PBEsol predicts that TlGaAlP3 (P3m1) has a calculated band gap of 0.50 eV.
AM05 predicts that CaMo2O4 (I41/amd) (+3.6% uniaxial strain along [100]) has a calculated band gap of 0.00 eV.
Experimentally, unstrained Ta1 Te4 (P4/mcc) has a band gap of 0 eV (metallic, no gap). PBEsol gives Ta1 Te4 (No. 124) (shear strain of +1.12% between the [110] and [001] directions) a calculated band gap of 0.00 eV.
HSE06+D3 gives Se2 Te1 (No. 5) (-3% strain applied along the [010] axis) (remark: doubtful: the cell may not be fully relaxed) a calculated band gap of 1.52 eV.